Relaxed structures from a DFT study of interstitial Pt in HfZrO4 (Cmmm)

They can include metastable forms and reference structures, such as a clean host or a free molecule. Learned potentials proposed many of the starting structures, and made any amorphous part.

A periodic cell (Hf12O48PtZr12, charge +2), relaxed in HSE06 with forces of up to 0.11 eV/Å left:
73
Lattice="6.855 -6.8707 0 -6.855 -6.8707 0 0 0 -9.7154" pbc="T T T"
O 1.365 -10.326 -9.705
O 2.153 -6.9 -9.714
O 1.394 -3.23 -9.472
Zr -3.129 -6.694 -8.192
O 0.041 -12.424 -8.083
Zr 0.006 -10.317 -8.082
O -3.155 -8.976 -8.085
O 3.481 -8.972 -8.115
Pt -5.106 -8.603 -8.101
O 0.015 -8.231 -8.088
Zr 3.491 -6.888 -8.118
O -0.081 -5.627 -8.121
O 3.456 -4.78 -8.119
O -3.277 -4.708 -8.08
O -0.203 -1.358 -8.117
Zr -0.23 -3.64 -8.013
O -4.752 -7.105 -6.73
O -1.317 -10.386 -6.461
O 1.344 -10.304 -6.487
Hf 3.397 -10.25 -6.455
O 2.131 -6.878 -6.496
O -2.04 -6.835 -6.464
O 4.773 -6.844 -6.46
Hf 0.071 -6.922 -6.439
Hf 6.792 -6.821 -6.444
O 1.305 -3.722 -6.423
Hf 3.434 -3.561 -6.443
O -1.354 -3.448 -6.377
O 0.071 -12.437 -4.856
O -3.444 -9.006 -4.905
Zr -3.38 -6.908 -4.885
O -3.463 -4.796 -4.902
O 0.054 -1.352 -4.9
Zr 0.008 -10.314 -4.848
O 3.455 -8.979 -4.846
O 0.046 -8.222 -4.847
Zr 3.422 -6.886 -4.84
O 0.011 -5.576 -4.833
O 3.481 -4.785 -4.812
Zr 0.073 -3.468 -4.818
O 1.375 -10.328 -3.255
O -4.729 -6.907 -3.287
O -2.079 -6.892 -3.307
O 4.8 -6.909 -3.252
Hf -3.39 -3.476 -3.256
Hf 0.033 -0.064 -3.252
Hf -3.391 -10.27 -3.238
O -1.304 -10.296 -3.234
Hf 0.031 -6.858 -3.23
O 2.123 -6.877 -3.234
O -1.28 -3.441 -3.178
O 1.371 -3.427 -3.2
O 0.016 -12.42 -1.675
Zr -3.433 -6.866 -1.667
O -3.372 -4.757 -1.652
Zr 0.077 -10.318 -1.649
O -3.414 -8.983 -1.587
O 3.45 -8.982 -1.638
O 0.043 -8.227 -1.641
Zr 3.486 -6.889 -1.639
O 0.107 -5.536 -1.585
O 3.426 -4.766 -1.631
Zr 0.023 -3.426 -1.602
O 0.086 -1.327 -1.582
O -2.003 -6.886 -0.11
O -4.664 -6.614 -0.061
Hf 0.061 -13.643 -0.043
Hf -3.294 -10.383 -0.043
O -1.275 -10.36 -0.027
Hf 3.425 -10.283 -0.046
Hf 0.099 -6.955 -0.034
O 4.813 -6.819 -0.026
O -1.319 -3.498 -0.024

A periodic cell (Hf12O48PtZr12, charge +1, net moment 1 μB), relaxed in HSE06 with forces of up to 0.22 eV/Å left:
73
Lattice="6.855 -6.8707 0 -6.855 -6.8707 0 0 0 -9.7154" pbc="T T T"
Hf -0.019 -13.708 -9.705
Hf -3.401 -10.291 -9.697
O -1.314 -10.321 -9.671
O -4.789 -6.877 -9.713
Hf -0.044 -6.862 -9.692
O 4.738 -6.858 -9.689
O -2.136 -6.836 -9.684
O 1.368 -3.416 -9.714
O 0.032 -12.388 -8.092
Zr 0.076 -10.285 -8.096
O -3.413 -8.972 -8.093
O 3.424 -8.973 -8.118
O 0.006 -8.186 -8.076
Zr -3.439 -6.865 -8.088
Zr 3.355 -6.875 -8.097
O 0.009 -5.534 -8.067
O -3.434 -4.755 -8.127
O 3.398 -4.771 -8.102
Zr 0.014 -3.423 -8.106
O -0.011 -1.317 -8.101
Hf -3.406 -10.322 -6.489
O -1.308 -10.302 -6.505
O -4.793 -6.873 -6.48
O -2.115 -6.893 -6.468
Hf -0.025 -6.851 -6.46
Hf 6.831 -6.868 -6.497
O 4.745 -6.839 -6.523
O -1.289 -3.453 -6.51
Hf -3.381 -3.426 -6.502
O 1.364 -3.412 -6.481
O 1.362 -10.26 -6.439
O 2.082 -6.909 -6.433
O -0.046 -12.407 -4.878
Zr -0.051 -10.34 -4.898
O -3.416 -8.991 -4.854
O 3.712 -9.021 -4.914
Zr -3.497 -6.919 -4.88
Zr 3.501 -6.895 -4.889
O -0.048 -5.496 -4.88
O -3.411 -4.803 -4.923
O 3.492 -4.772 -4.878
Zr 0.048 -3.38 -4.891
O -0.051 -8.17 -4.79
O -0.018 -1.305 -4.85
O -1.319 -10.297 -3.25
O -2.179 -6.76 -3.251
Hf -3.238 -3.638 -3.279
Hf 3.442 -3.469 -3.251
Hf -0.012 -13.691 -3.229
O 1.368 -10.559 -3.23
Pt 1.715 -8.579 -3.239
O -4.792 -6.86 -3.229
O 4.749 -6.862 -3.228
Hf -0.187 -6.651 -3.2
O 2.062 -6.599 -3.249
O -1.245 -3.529 -3.228
O 1.367 -3.428 -3.249
O 3.481 -8.989 -1.689
O -0.062 -12.388 -1.6
Zr -0.071 -10.265 -1.589
O -3.407 -8.984 -1.629
O -0.283 -8.139 -1.564
Zr -3.472 -6.909 -1.587
Zr 3.481 -6.82 -1.581
O -0.014 -5.486 -1.556
O -3.377 -4.792 -1.599
O 3.476 -4.752 -1.601
Zr 0.072 -3.369 -1.599
O -0.009 -1.297 -1.625
O 1.348 -10.25 -0.046
O 2.069 -6.9 -0.04
Hf -3.399 -3.438 -0.018
O -1.309 -3.396 -0.011

A periodic cell (Hf12O48PtZr12), relaxed in HSE06 with forces of up to 0.16 eV/Å left:
73
Lattice="6.855 -6.8707 0 -6.855 -6.8707 0 0 0 -9.7154" pbc="T T T"
O -1.296 -10.353 -9.651
Hf -3.385 -10.324 -9.705
Hf 6.831 -6.868 -9.703
O -2.143 -6.835 -9.692
O 4.749 -6.841 -9.653
O -1.265 -3.49 -9.686
O 0.063 -12.4 -8.098
Zr 0.109 -10.295 -8.089
O -3.398 -8.993 -8.09
O 3.454 -8.999 -8.105
O -0.013 -8.199 -8.105
Zr -3.469 -6.889 -8.101
Zr 3.355 -6.901 -8.084
O 0.034 -5.543 -8.112
O -3.446 -4.788 -8.114
O 3.384 -4.792 -8.097
Zr 0.064 -3.441 -8.101
O -0.009 -1.329 -8.09
O -1.283 -10.36 -6.513
Hf -3.37 -10.349 -6.479
O -4.804 -6.892 -6.473
Hf -0.062 -6.862 -6.494
O -2.154 -6.82 -6.509
O 4.73 -6.839 -6.503
Hf 6.811 -6.845 -6.481
Hf -3.347 -3.474 -6.495
O -1.255 -3.508 -6.514
O 1.394 -3.43 -6.472
O 1.387 -10.245 -6.43
O 2.056 -6.946 -6.434
O 3.772 -9.037 -4.958
O -0.02 -12.392 -4.866
Zr -0.022 -10.248 -4.881
O -3.399 -9.007 -4.857
O -0.318 -8.171 -4.95
Zr -3.489 -6.92 -4.884
Zr 3.439 -6.945 -4.862
O -0.009 -5.521 -4.889
O -3.411 -4.799 -4.873
O 3.484 -4.794 -4.874
Zr 0.072 -3.395 -4.886
O -0.008 -1.316 -4.86
O -2.179 -6.801 -3.253
Hf -0.185 -6.737 -3.267
Hf -3.238 -3.536 -3.265
O -1.231 -3.533 -3.255
Hf -0.013 -13.695 -3.242
O 1.383 -10.478 -3.208
O -1.305 -10.317 -3.247
O -4.794 -6.889 -3.237
O 4.756 -6.882 -3.246
O 2.08 -6.559 -3.201
Hf 3.452 -3.501 -3.242
O 1.38 -3.439 -3.236
Pt 1.739 -8.507 -3.115
O -0.049 -12.408 -1.603
Zr -0.067 -10.286 -1.578
O -3.391 -9.001 -1.625
O 3.771 -9.023 -1.555
O -0.306 -8.184 -1.56
Zr -3.464 -6.911 -1.606
Zr 3.5 -6.9 -1.581
O -0.038 -5.526 -1.613
O -3.39 -4.793 -1.628
O 3.524 -4.776 -1.593
Zr 0.047 -3.404 -1.604
O -0.02 -1.32 -1.622
O 1.373 -10.258 -0.049
O -4.794 -6.896 -0.021
Hf -0.044 -6.863 -0.013
O 2.074 -6.93 -0.04
Hf -3.362 -3.466 -0.013
O 1.386 -3.432 -0.024

A periodic cell (Hf12O48PtZr12, charge -1, net moment 1 μB), relaxed in HSE06 with forces of up to 0.16 eV/Å left:
73
Lattice="6.855 -6.8707 0 -6.855 -6.8707 0 0 0 -9.7154" pbc="T T T"
O -1.286 -10.349 -9.672
O -2.163 -6.809 -9.675
O 4.734 -6.845 -9.672
Hf -3.352 -3.488 -9.711
O -1.244 -3.514 -9.669
O 0.058 -12.386 -8.097
Zr 0.096 -10.272 -8.093
O -3.401 -9.004 -8.098
O 3.461 -9.009 -8.095
O -0.017 -8.18 -8.099
Zr -3.486 -6.903 -8.096
Zr 3.355 -6.917 -8.098
O 0.048 -5.517 -8.098
O -3.454 -4.802 -8.098
O 3.387 -4.802 -8.097
Zr 0.08 -3.416 -8.097
O -0.007 -1.314 -8.096
Hf -3.36 -10.351 -6.476
O -1.286 -10.344 -6.52
O -4.809 -6.896 -6.463
O -2.164 -6.803 -6.522
Hf -0.057 -6.83 -6.485
O 4.733 -6.841 -6.521
Hf 6.808 -6.835 -6.475
Hf -3.348 -3.494 -6.479
O -1.245 -3.512 -6.52
O 1.401 -3.42 -6.461
O 1.388 -10.241 -6.433
O 2.058 -6.946 -6.434
O 3.815 -9.036 -4.997
O -0.379 -8.148 -5
O -0.026 -12.384 -4.874
Zr -0.009 -10.217 -4.857
O -3.395 -9.009 -4.858
Zr 3.452 -6.968 -4.858
Zr -3.472 -6.911 -4.878
O -0.029 -5.513 -4.867
O -3.385 -4.801 -4.86
O 3.477 -4.801 -4.877
Zr 0.066 -3.401 -4.878
O -0.016 -1.307 -4.858
Hf -0.012 -13.671 -3.24
O 1.428 -10.552 -3.233
O -1.317 -10.346 -3.24
Pt 1.723 -8.581 -3.237
O -4.794 -6.888 -3.24
O -2.195 -6.826 -3.24
Hf -0.187 -6.8 -3.248
O 4.766 -6.838 -3.24
O 2.017 -6.613 -3.244
Hf -3.225 -3.5 -3.235
O -1.215 -3.494 -3.242
Hf 3.456 -3.516 -3.24
O 1.385 -3.43 -3.237
O -0.028 -12.386 -1.602
Zr -0.015 -10.224 -1.614
O -3.39 -9.01 -1.621
Zr 3.455 -6.968 -1.622
Zr -3.474 -6.911 -1.601
O -0.03 -5.515 -1.616
O -3.381 -4.803 -1.614
O 3.478 -4.802 -1.603
Zr 0.055 -3.402 -1.6
O -0.016 -1.307 -1.621
O 3.833 -9.042 -1.48
O -0.361 -8.155 -1.483
Hf -3.365 -10.351 -0.004
O 1.388 -10.242 -0.045
O -4.808 -6.897 -0.017
O 2.059 -6.947 -0.046
Hf -0.057 -6.828 -0.001
Hf 6.808 -6.839 -0.001
O 1.399 -3.421 -0.02

A periodic cell (Hf12O48PtZr12, charge -2), relaxed in HSE06:
73
Lattice="6.855 -6.8707 0 -6.855 -6.8707 0 0 0 -9.7154" pbc="T T T"
O -2.106 -6.855 -9.7
O 2.096 -6.821 -9.666
O -1.287 -3.525 -9.659
Hf -0.023 -0.034 -9.703
O -1.301 -10.315 -9.641
O 4.778 -6.903 -9.624
O 0.052 -12.429 -8.098
Zr 0.109 -10.315 -8.112
O -3.416 -8.951 -8.109
O 3.39 -9.015 -8.117
O 0.04 -8.214 -8.131
Zr -3.468 -6.87 -8.107
Zr 3.42 -6.886 -8.052
O 0.011 -5.564 -8.105
O -3.437 -4.806 -8.106
O 3.393 -4.763 -8.099
Zr 0.083 -3.477 -8.108
O 0.03 -1.364 -8.099
O -1.284 -10.281 -6.565
Hf -3.373 -10.291 -6.491
O -4.784 -6.905 -6.469
O -2.123 -6.891 -6.505
Hf -0.025 -6.919 -6.512
O 4.749 -6.924 -6.468
Hf 6.795 -6.881 -6.482
Hf -3.391 -3.478 -6.491
O -1.286 -3.477 -6.537
O 1.37 -3.44 -6.461
O 1.36 -10.297 -6.436
O 2.061 -6.933 -6.419
O 3.675 -4.805 -5.064
O 3.657 -9.037 -4.979
O -0.046 -12.426 -4.905
Zr -0.068 -10.287 -4.868
O -0.178 -8.192 -4.92
Zr -3.449 -6.956 -4.867
O 0.006 -5.518 -4.944
O -3.406 -4.809 -4.877
Zr -0.01 -3.387 -4.891
O 0.007 -1.324 -4.856
O -3.452 -9.048 -4.825
Zr 3.33 -6.937 -4.74
Hf 0.006 -13.693 -3.255
O 1.276 -10.601 -3.3
O -1.378 -10.384 -3.261
Hf 3.441 -10.289 -3.28
O -2.089 -6.858 -3.266
Hf -0.045 -6.688 -3.3
O 2.376 -5.768 -3.273
Hf 3.312 -3.799 -3.278
O -1.319 -3.516 -3.281
O -4.764 -6.884 -3.242
O 4.809 -6.903 -3.246
O 1.287 -3.37 -3.241
Pt 1.724 -8.361 -2.628
O -3.44 -9.025 -1.664
O -3.416 -4.804 -1.655
O -0.066 -12.445 -1.585
Zr -0.123 -10.36 -1.629
Zr -3.4 -6.95 -1.633
Zr 3.455 -6.819 -1.62
O -0.029 -5.52 -1.614
Zr -0.066 -3.39 -1.623
O -0.017 -1.328 -1.63
O 3.8 -9.052 -1.508
O -0.265 -8.241 -1.54
O 3.689 -4.748 -1.463
O 1.351 -10.331 -0.074
O 1.352 -3.444 -0.057
Hf -3.402 -10.257 -0.004
O -4.771 -6.905 -0.036
Hf 0.023 -6.871 -0.026
Hf -3.396 -3.49 -0.033

A periodic cell (Hf12O48PtZr12, charge -3, net moment 1 μB), relaxed in HSE06 with forces of up to 0.11 eV/Å left:
73
Lattice="6.855 -6.8707 0 -6.855 -6.8707 0 0 0 -9.7154" pbc="T T T"
O 1.387 -10.29 -9.676
Hf 6.817 -6.903 -9.708
O -2.136 -6.833 -9.666
Hf -3.381 -3.448 -9.714
O -1.313 -10.267 -9.649
O 4.744 -6.892 -9.599
O -1.266 -3.533 -9.614
O 0.035 -12.408 -8.086
Zr 0.032 -10.292 -8.082
O -3.453 -8.969 -8.092
O 3.419 -8.993 -8.092
O 0.011 -8.169 -8.117
Zr -3.511 -6.874 -8.097
Zr 3.342 -6.893 -8.067
O 0.06 -5.521 -8.097
O -3.426 -4.797 -8.09
O 3.377 -4.77 -8.085
Zr 0.126 -3.447 -8.091
O 0.012 -1.353 -8.095
Hf -3.354 -10.319 -6.458
O -1.307 -10.246 -6.494
Hf -0.053 -6.858 -6.498
O 4.7 -6.9 -6.504
Hf 6.768 -6.89 -6.476
O -2.156 -6.844 -6.525
Hf -3.376 -3.465 -6.485
O -1.272 -3.446 -6.526
O 1.38 -10.231 -6.418
O -4.807 -6.889 -6.45
O 2.044 -6.937 -6.408
O 1.38 -3.393 -6.423
O -0.2 -12.36 -5.05
O 3.712 -9.039 -4.959
O -0.284 -8.113 -4.947
Zr -3.445 -6.934 -4.875
O -0.056 -5.472 -4.922
O -3.435 -4.808 -4.891
O 3.494 -4.789 -4.924
Zr 0.072 -10.221 -4.76
O -3.42 -9.01 -4.822
Zr 3.401 -6.99 -4.787
Zr -0.013 -3.314 -4.849
O 0.008 -1.242 -4.806
Hf 0.099 -13.335 -3.263
O 1.148 -11.326 -3.288
O -2.139 -6.783 -3.254
O 4.799 -6.785 -3.251
Hf -0.081 -6.721 -3.3
O 2.09 -6.363 -3.29
O -1.349 -3.499 -3.271
O -1.376 -10.352 -3.237
O -4.748 -6.947 -3.232
Hf 3.407 -3.591 -3.238
Hf -3.472 -3.542 -3.233
O 1.309 -3.421 -3.22
Pt 1.713 -8.529 -2.767
Zr 0.093 -10.284 -1.673
O -0.004 -1.255 -1.656
O -3.401 -9.006 -1.643
Zr -3.401 -6.937 -1.609
Zr 3.533 -6.924 -1.609
O -0.066 -5.478 -1.619
O -3.437 -4.809 -1.593
Zr -0.099 -3.312 -1.617
O -0.17 -12.389 -1.452
O 3.965 -9.059 -1.473
O -0.293 -8.127 -1.541
O 3.503 -4.776 -1.547
O 1.362 -3.389 -0.057
Hf -3.369 -10.302 -0.002
O -4.787 -6.893 -0.036
O 2.082 -6.88 -0.025
Hf -0.016 -6.82 -0.033

A periodic cell (Hf12O48PtZr12, charge -4, net moment 2 μB), relaxed in HSE06:
73
Lattice="6.855 -6.8707 0 -6.855 -6.8707 0 0 0 -9.7154" pbc="T T T"
O -4.768 -6.873 -9.704
Hf -0.016 -6.875 -9.696
O -2.085 -6.928 -9.596
O 4.732 -6.814 -9.644
O 1.361 -3.46 -9.644
O -1.333 -3.385 -9.643
O -1.296 -10.467 -9.537
O 0.093 -12.397 -8.06
Zr 0.139 -10.319 -8.095
O -3.432 -8.986 -8.134
O 3.405 -8.97 -8.096
O 0.035 -8.223 -8.099
Zr -3.49 -6.88 -8.068
Zr 3.362 -6.857 -8.1
O 0.033 -5.536 -8.073
O -3.463 -4.764 -8.082
O 3.424 -4.776 -8.148
Zr 0.013 -3.412 -8.065
O 0.007 -1.298 -8.112
Hf -3.348 -10.321 -6.529
O -1.251 -10.324 -6.524
O -2.124 -6.91 -6.505
Hf -0.072 -6.909 -6.463
O 2.068 -6.9 -6.459
O 4.724 -6.851 -6.522
Hf 6.84 -6.868 -6.47
Hf -3.336 -3.443 -6.452
O -1.297 -3.369 -6.464
O 1.411 -10.271 -6.435
O -4.783 -6.958 -6.41
O 1.393 -3.344 -6.441
O -0.139 -5.482 -5.065
O -3.105 -9.058 -4.993
O 3.39 -4.824 -4.952
O -0.01 -12.359 -4.913
Zr 3.425 -6.944 -4.877
O -3.373 -4.778 -4.912
O -0.236 -1.246 -4.9
Zr 0.066 -10.209 -4.842
O 3.435 -9.011 -4.82
O 0.039 -8.119 -4.799
Zr -3.422 -7.002 -4.753
Zr 0.118 -3.355 -4.745
O -1.328 -10.452 -3.359
O 4.738 -6.756 -3.273
O -1.989 -6.701 -3.275
O -4.787 -6.383 -3.285
O 1.126 -4.465 -3.254
Hf 3.434 -3.608 -3.286
Hf -0.026 -13.608 -3.245
O 1.305 -10.269 -3.194
O 2.145 -6.93 -3.226
Hf 0.122 -6.439 -3.245
Hf -3.459 -3.599 -3.221
O -1.358 -3.442 -3.229
Pt -5.013 -8.634 -2.781
O 0.046 -8.089 -1.662
O -0.086 -12.317 -1.601
Zr -0.304 -10.105 -1.603
O 3.467 -9.01 -1.64
Zr -3.298 -6.993 -1.637
Zr 3.51 -6.943 -1.608
O 3.438 -4.821 -1.598
Zr 0.084 -3.376 -1.639
O -2.525 -9.154 -1.531
O -3.362 -4.795 -1.55
O -0.356 -1.212 -1.52
O -0.167 -5.49 -1.427
Hf -3.417 -10.278 -0.06
O 1.326 -10.239 -0.073
Hf 0.006 -13.658 -0.019
O 2.094 -6.889 -0.042
Hf -3.414 -3.439 -0.009

A periodic cell (Hf12O48PtZr12, charge -4), relaxed in HSE06 with forces of up to 0.13 eV/Å left:
73
Lattice="6.855 -6.8707 0 -6.855 -6.8707 0 0 0 -9.7154" pbc="T T T"
Hf 0.026 -6.877 -9.687
O 4.749 -6.794 -9.652
O -2.077 -6.941 -9.587
O 1.325 -3.592 -9.585
O -1.363 -3.394 -9.62
O -1.339 -10.473 -9.531
O 0.071 -12.389 -8.069
Zr 0.085 -10.316 -8.102
O -3.477 -8.957 -8.149
O 3.401 -8.944 -8.1
O 0.023 -8.221 -8.1
Zr -3.512 -6.854 -8.093
Zr 3.381 -6.81 -8.109
O 0.011 -5.552 -8.058
O -3.451 -4.748 -8.071
O 3.4 -4.741 -8.149
O 0.047 -1.295 -8.128
Zr -0.016 -3.409 -8.048
Hf -3.38 -10.306 -6.544
O -1.286 -10.293 -6.5
O 1.399 -10.278 -6.466
O -2.123 -6.89 -6.513
Hf -0.048 -6.907 -6.461
O 2.075 -6.879 -6.467
Hf 6.838 -6.863 -6.496
O 4.73 -6.811 -6.526
Hf -3.347 -3.405 -6.462
O -4.771 -6.919 -6.427
O -1.321 -3.38 -6.444
O 1.373 -3.353 -6.416
O -3.24 -8.995 -4.959
O -0.171 -5.506 -5.043
O -0.242 -1.267 -4.966
O 0.053 -12.389 -4.903
Zr 3.433 -6.904 -4.881
O -3.405 -4.763 -4.899
O 3.388 -4.789 -4.943
Zr 0.103 -10.24 -4.843
O 3.424 -8.98 -4.834
O 0.054 -8.136 -4.802
Zr -3.379 -6.927 -4.84
Zr 0.116 -3.364 -4.705
O -1.325 -10.46 -3.414
Hf -0.006 -13.73 -3.287
O -2.011 -6.81 -3.288
O 4.761 -6.811 -3.285
O -4.709 -6.575 -3.278
Hf 3.455 -3.54 -3.277
O 1.313 -10.268 -3.195
O 2.165 -6.928 -3.228
Hf 0.148 -6.48 -3.245
O 1.106 -4.514 -3.237
Hf -3.456 -3.534 -3.21
O -1.377 -3.443 -3.23
Pt -5.053 -8.676 -2.512
O -0.081 -12.338 -1.653
O 0.099 -8.097 -1.652
Zr -0.342 -10.113 -1.61
O -2.359 -9.162 -1.578
O 3.457 -8.989 -1.621
Zr -3.189 -6.988 -1.61
Zr 3.535 -6.91 -1.615
O -3.362 -4.783 -1.575
O 3.472 -4.807 -1.615
Zr 0.068 -3.439 -1.604
O -0.317 -1.244 -1.474
O -0.248 -5.543 -1.446
Hf 0.024 -13.616 -0.053
O 1.303 -10.254 -0.058
Hf -3.479 -10.207 -0.127
Hf 3.414 -10.308 -0.005
O 2.108 -6.855 -0.047
O -4.734 -6.765 -0.008

A periodic cell (Hf12O48PtZr12, charge +4), relaxed in DD-RSH-CAM with forces of up to 0.19 eV/Å left:
73
Lattice="6.855 -6.8707 0 -6.855 -6.8707 0 0 0 -9.7154" pbc="T T T"
Hf -6.805 -6.91 -9.671
O -2.133 -6.819 -9.697
Hf -0.128 -6.738 -9.672
Hf -3.319 -3.56 -9.673
O -1.315 -3.479 -9.697
Hf 3.358 -3.388 -9.67
O -1.379 -10.326 -9.62
O 4.788 -6.844 -9.619
O 0.076 -12.351 -8.136
Zr 0.002 -10.234 -8.065
O -3.44 -9.005 -8.056
O 3.414 -9.014 -8.127
O -0.006 -8.155 -8.127
Zr -3.46 -6.913 -8.066
Zr 3.405 -6.935 -8.065
O 0.046 -5.514 -8.088
O -3.494 -4.784 -8.089
O 3.334 -4.817 -8.135
Zr 0.012 -3.384 -8.066
O -0.009 -1.292 -8.057
Hf 0.002 -13.64 -6.479
O -1.3 -10.302 -6.479
O 1.325 -10.239 -6.479
O -4.78 -6.867 -6.479
O -2.112 -6.863 -6.479
Hf -0.019 -6.861 -6.479
O 2.083 -6.93 -6.479
O 4.708 -6.866 -6.478
Hf 3.405 -3.528 -6.478
Hf -3.428 -3.436 -6.479
O -1.335 -3.435 -6.479
O 1.332 -3.43 -6.479
Zr 0.001 -10.233 -4.893
O -3.438 -9.006 -4.901
Zr -3.46 -6.914 -4.892
Zr 3.405 -6.934 -4.892
O 0.046 -5.514 -4.869
O -3.493 -4.784 -4.869
Zr 0.013 -3.384 -4.891
O -0.008 -1.292 -4.901
O 0.074 -12.351 -4.822
O 3.414 -9.014 -4.83
O -0.006 -8.154 -4.83
O 3.331 -4.817 -4.822
O -1.379 -10.325 -3.338
Hf -6.806 -6.91 -3.288
O -2.133 -6.819 -3.261
O 4.787 -6.843 -3.339
Hf -0.128 -6.738 -3.285
Hf -3.319 -3.559 -3.285
O -1.315 -3.479 -3.26
Hf 3.358 -3.388 -3.287
O -4.759 -6.904 -3.229
O 1.311 -3.392 -3.229
O 1.334 -10.046 -2.979
O 2.074 -7.123 -2.978
O -0.144 -12.456 -1.621
Zr -0.391 -10.487 -1.621
O -3.384 -8.983 -1.621
O 3.636 -8.976 -1.621
Pt 1.705 -8.585 -1.621
O -0.228 -8.192 -1.621
Zr -3.452 -6.898 -1.621
Zr 3.801 -6.682 -1.621
O -0.006 -5.519 -1.621
O -3.441 -4.778 -1.621
O 3.548 -4.712 -1.621
Zr 0.004 -3.399 -1.621
O -0.064 -1.314 -1.621
O 1.334 -10.045 -0.264
O 2.074 -7.122 -0.264
O -4.759 -6.905 -0.013
O 1.311 -3.392 -0.013

A periodic cell (Hf12O48PtZr12, charge +3, net moment 1 μB), relaxed in DD-RSH-CAM with forces of up to 0.17 eV/Å left:
73
Lattice="6.855 -6.8707 0 -6.855 -6.8707 0 0 0 -9.7154" pbc="T T T"
O -2.132 -6.823 -9.695
Hf -0.116 -6.767 -9.678
O 4.779 -6.835 -9.653
Hf -3.375 -3.552 -9.67
O -1.331 -3.483 -9.695
Hf 3.357 -3.378 -9.677
Hf 0.04 -0.044 -9.676
O -1.389 -10.32 -9.618
O 0.041 -12.387 -8.112
Zr 0.028 -10.275 -8.075
O -3.445 -8.988 -8.067
O 3.402 -9.002 -8.129
O -0.002 -8.175 -8.13
Zr -3.468 -6.895 -8.069
Zr 3.42 -6.912 -8.082
O 0.033 -5.53 -8.091
O -3.46 -4.776 -8.069
O 3.34 -4.798 -8.134
Zr -0.004 -3.405 -8.072
O -0.006 -1.31 -8.068
Hf -0.01 -13.67 -6.475
O -1.311 -10.306 -6.455
O 1.325 -10.255 -6.462
Hf 3.427 -10.282 -6.471
O -4.778 -6.864 -6.474
O -2.11 -6.875 -6.483
Hf -0.019 -6.886 -6.486
O 2.082 -6.913 -6.495
O 4.718 -6.862 -6.503
Hf 3.417 -3.498 -6.483
O -1.337 -3.423 -6.475
O 1.33 -3.434 -6.483
Zr -0.013 -10.256 -4.876
O -3.442 -8.987 -4.89
Zr -3.443 -6.893 -4.886
Zr 3.38 -6.893 -4.883
O 0.013 -5.521 -4.888
O -3.48 -4.768 -4.867
Zr 0.02 -3.402 -4.889
O -0.003 -1.31 -4.891
O 0.067 -12.37 -4.824
O 3.409 -8.993 -4.827
O 0.006 -8.167 -4.829
O 3.367 -4.781 -4.846
O -1.371 -10.334 -3.305
Hf -6.805 -6.919 -3.28
O -2.117 -6.815 -3.262
O 4.797 -6.848 -3.339
Hf -0.073 -6.745 -3.288
Hf -3.331 -3.53 -3.279
O -1.315 -3.474 -3.262
Hf 3.368 -3.383 -3.282
O -4.752 -6.892 -3.231
O 1.314 -3.414 -3.227
O 2.117 -6.882 -3.148
O 1.335 -10.083 -2.992
Zr 3.749 -6.674 -1.656
O -0.135 -12.47 -1.627
Zr -0.342 -10.494 -1.586
O -3.405 -8.969 -1.623
O 3.649 -8.971 -1.617
Pt 1.704 -8.584 -1.621
O -0.241 -8.197 -1.625
Zr -3.432 -6.883 -1.627
O -0.012 -5.528 -1.616
O -3.436 -4.77 -1.626
O 3.543 -4.698 -1.615
Zr -0.015 -3.415 -1.615
O -0.042 -1.329 -1.619
O 2.072 -7.086 -0.25
O 1.29 -10.286 -0.094
O -4.761 -6.883 -0.015
O 1.305 -3.406 -0.011

A periodic cell (Hf12O48PtZr12, charge +2), relaxed in DD-RSH-CAM with forces of up to 0.18 eV/Å left:
73
Lattice="6.855 -6.8707 0 -6.855 -6.8707 0 0 0 -9.7154" pbc="T T T"
O 1.363 -10.323 -9.71
O 2.152 -6.899 -9.714
O 1.397 -3.226 -9.47
Zr -3.142 -6.696 -8.188
O 0.035 -12.422 -8.085
Zr 0.014 -10.312 -8.083
O -3.167 -8.986 -8.087
O 3.478 -8.977 -8.113
Pt -5.106 -8.602 -8.102
O 0.019 -8.225 -8.09
Zr 3.484 -6.892 -8.117
O -0.079 -5.624 -8.117
O 3.462 -4.782 -8.116
O -3.278 -4.711 -8.084
O -0.191 -1.349 -8.115
Zr -0.217 -3.638 -8.018
O -4.754 -7.108 -6.733
O -1.306 -10.382 -6.462
O 1.346 -10.305 -6.487
Hf 3.403 -10.257 -6.455
O 2.132 -6.881 -6.492
O -2.048 -6.837 -6.469
O 4.767 -6.848 -6.463
Hf 0.07 -6.92 -6.438
Hf 6.787 -6.821 -6.447
O 1.306 -3.705 -6.419
Hf 3.443 -3.562 -6.442
O -1.345 -3.452 -6.389
O 0.063 -12.437 -4.86
O -3.435 -9.012 -4.901
Zr -3.377 -6.915 -4.881
O -3.458 -4.797 -4.899
O 0.048 -1.345 -4.897
Zr 0.013 -10.313 -4.849
O 3.455 -8.985 -4.848
O 0.044 -8.219 -4.848
Zr 3.425 -6.891 -4.84
O 0.015 -5.577 -4.833
O 3.481 -4.787 -4.816
Zr 0.073 -3.465 -4.822
O 1.37 -10.326 -3.252
O -4.723 -6.907 -3.284
O -2.084 -6.892 -3.305
Hf -3.391 -3.477 -3.254
Hf 0.034 -0.057 -3.254
Hf -3.392 -10.277 -3.237
O -1.298 -10.297 -3.237
Hf 0.032 -6.857 -3.232
O 2.128 -6.878 -3.236
O 4.794 -6.908 -3.249
O -1.276 -3.442 -3.18
O 1.366 -3.427 -3.202
O 0.016 -12.419 -1.671
Zr -3.432 -6.869 -1.662
O -3.375 -4.757 -1.652
Zr 0.074 -10.314 -1.649
O -3.407 -8.99 -1.591
O 3.452 -8.986 -1.636
O 0.044 -8.221 -1.639
Zr 3.481 -6.891 -1.638
O 0.101 -5.535 -1.588
O 3.433 -4.766 -1.627
Zr 0.02 -3.419 -1.606
O 0.077 -1.32 -1.586
O -2.011 -6.882 -0.098
O -4.665 -6.631 -0.066
Hf 0.052 -13.642 -0.044
Hf -3.289 -10.382 -0.04
O -1.268 -10.357 -0.024
Hf 3.427 -10.286 -0.045
Hf 0.094 -6.947 -0.035
O 4.803 -6.822 -0.025
O -1.311 -3.497 -0.02
